We ran HSE on Y3PSb2 [C2/m] and found that its V/N is 27.1 Å^3/atom.

When N substituting for C (NC) (next to 1 Al and 3 W) in tungsten aluminum carbide (WAlC2) [P3m1, trigonal] (1 out of 18) is calculated with GGA-PBEsol, the electronic DOS in a window of about ±0.4 eV centered on the Fermi energy is 0.363 states/eV per atom.

When a neutral Cu self-interstitial (Cu_i) in titanium copper gallium nitride (Ti4CuGaN2) [P-6m2, hexagonal] (32-site supercell) is calculated with WC, the electronic DOS in a window of about ±0.4 eV centered on the Fermi energy is 0.578 states/eV per atom.

We ran TM on the (100) surface of LaGa2Al4 intermetallic [Cmmm, orthorhombic] (6.3 Å thick) and found that its E_vac − EF is 3.94 eV.

We ran GGA-PBEsol on Fe2CuAl3 [P4/mmm] and found that its a is 2.907 Å, its lattice constant c is 8.514 Å, its crystallographic density Dx is 5.912 g/cm³, its average nearest-neighbor distance is 2.462 Å and its avg. distance from Al to its 14 NNs is 2.664 Å.

We ran GGA-PBEsol on As substituting for Se (AsSe) (next to 1 Nb and 2 Ti) in a sheet of niobium titanium selenide (Nb2TiSe6) (1 out of 18) and found that its electronic DOS in a window of about ±0.4 eV centered on the Fermi energy is 0.499 states/eV per atom.

We ran r²SCAN on ordered Ca2NCl0.5I0.5(11-20) [R-3m, rhombohedral] (5.5 Å thick) and found that its surface energy σ is 0.90 J m⁻².

When a (001) thin film of CaGaAl2 intermetallic (≈11-Å-thick layer, indices in the ordered crystal's lattice basis) is calculated with v2-sregTM, the E_vac − EF is 3.82 eV.

When a neutral Pt vacancy defect (VPt) in TiCo2Pt intermetallic [P4/mmm, tetragonal] (32-site supercell) is calculated with GGA-PBEsol, the electronic DOS in a window of about ±0.4 eV centered on the Fermi energy is 1.026 states/eV per atom, the spin polarisation near the Fermi level is -40.94 %, the total magnetic moment per cell is 11.8 μ_B and the highest spin magnetic moment among all atomic sites is 0.935 μ_B.

When Ge2N2O [Cmc21, orthorhombic] is calculated with DFT-LDA, the V/N is 13.6 Å^3/atom. In experiments on it, the volume is 13.68 Å³/atom (diffraction).

When Rb substituting for Ba (RbBa) (next to 2 Ag and 10 Ga) in Ba2AgGa3 intermetallic [Fmmm, orthorhombic] (1 out of 8) is calculated with GGA-PBEsol, the electronic DOS in a window of about ±0.4 eV centered on the Fermi energy is 0.732 states/eV per atom.

We ran TASK on CrRh3 [I4/mmm] and found that its magnetic moment is 0.54 Bohr magnetons per atom.

When zirconium zinc nitride (Zr3ZnN) [Cmcm, orthorhombic] is calculated with CHGNet 0.3.0 (machine-learned potential), the V/N is 17.6 Å^3/atom.

When a (10-10) film of Ti6SnSb2 (about 12 Å thick (on the ordered crystal's own axes), with Ta for the outermost Ti) is calculated with SG4, the E_vac − EF is 4.07 eV.

When BaMnRhP2 [I-4m2] is calculated with MACE-MPA-0 (machine-learned potential), the formation energy from the elements is -0.89 eV atom⁻¹.

We ran GGA-PBEsol on a neutral Al vacancy defect (VAl) (site 4 of 5) in Sr2AuAl7 intermetallic [P4mm, tetragonal] (40-site supercell) and found that its electronic DOS in a window of about ±0.4 eV centered on the Fermi energy is 0.346 states/eV per atom.

When TiCoAgAl intermetallic [P4mm, tetragonal] is calculated with rVV10 (remark: doubtful: it includes the strain energy of another functional's geometry), the formation energy from the elements is -0.26 eV atom⁻¹.

When molybdenum sulfide (Mo2S3) [P21/m, monoclinic] is calculated with SevenNet-l3i5 (machine-learned potential), the V/N is 16.8 Å^3/atom. As measured, Mo2S3 (P21/m) has a volume of 16.48 Å³/atom (diffraction).

We ran GGA-PBEsol on magnesium tin arsenide (MgSn2As2) [R-3m, rhombohedral] and found that its V/N is 23.6 Å^3/atom.

When Hf substituting for Zr (8-fold site) in Zr5Ir3 [P63/mcm] (1 in 20) is calculated with HSE, the substitutional energy is -0.07 eV.

We ran PBE0 on Sn2SiSeS3 [Cm, monoclinic] and found that its theoretical band gap is 2.07 eV.

We ran r²SCAN on thallium lanthanum copper chloride (TlLaCu2Cl6) [R-3, rhombohedral] (remark: doubtful) and found that its directionally averaged hole effective mass (harmonic mean) is 5.396 m_0.

We ran DFT-LDA on Zn substituting for Al (site 2 of 3) in InAl5N4As2 [R3] (1 in 10) (remark: doubtful) and found that its total magnetic moment per cell is 0.250 μ_B and its highest spin magnetic moment among all atomic sites is 0.047 μ_B.

When Ti2FeIn [P4/mmm] is calculated with GGA-PBEsol (remark: without LO-TO splitting), the highest phonon wavenumber at q = 0 (without LO–TO splitting) is 295 1/cm.

When a neutral Al vacancy defect (VAl) (site 1 of 7) in Co3Ni4Al7 intermetallic [Pm, monoclinic] (28-site supercell, all Δμ = 0 relative to the elemental phases) is calculated with HSE (remark: doubtful: it includes the strain energy of another functional's geometry), the formation energy E_f is 3.10 eV.

When the (010) surface of yttrium zinc selenide (Y6ZnSe5) [C2/m, monoclinic] (12.1 Å thick) is calculated with GGA-PBEsol, the electronic DOS in a window of about ±0.2 eV centered on the Fermi energy is 0.490 states/eV per atom.

We ran DFT-LDA on SnTeS [P42mc] (remark: doubtful: it relaxed to a cell whose proportions differ from the given one's by over 8%) and found that its electronic DOS in a window of about ±0.4 eV centered on the Fermi energy is 0.317 states/eV per atom and its E_mix (ref. SnS2 and SnTe2, both P42/nmc) is 57.80 meV atom⁻¹.

We ran r²SCAN+SOC on Pd2AuBi intermetallic [Fm-3m, cubic] and found that its electronic DOS in a window of about ±0.2 eV centered on the Fermi energy is 0.352 states/eV per atom and its average band velocity magnitude at EF is 8.086 10⁵ m/s.

We ran SevenNet-l3i5 (machine-learned potential) on a neutral Mn vacancy defect (VMn) in NbMnCoGa intermetallic [F-43m, cubic] (32-site supercell, all Δμ = 0 relative to the elemental phases) and found that its formation energy E_f is -0.43 eV.

When Po(111) [Pm-3m, cubic] (11.4 Å thick) is calculated with SOGGA (remark: doubtful), the E_vac − EF is 5.01 eV.

When Nb substituting for Ta (NbTa) in TaWS2Te2 [P-6m2, hexagonal] (25% Nb doping) is calculated with rVV10 (remark: doubtful: the cell isn't fully relaxed), the electronic DOS in a window of about ±0.4 eV centered on the Fermi energy is 0.666 states/eV per atom.

We ran HSE12 on a neutral Mo-on-Sn antisite in MoSn2 [I4/mcm] (24-atom cell) and found that its electronic DOS in a window of about ±0.4 eV centered on the Fermi energy is 0.317 states/eV per atom.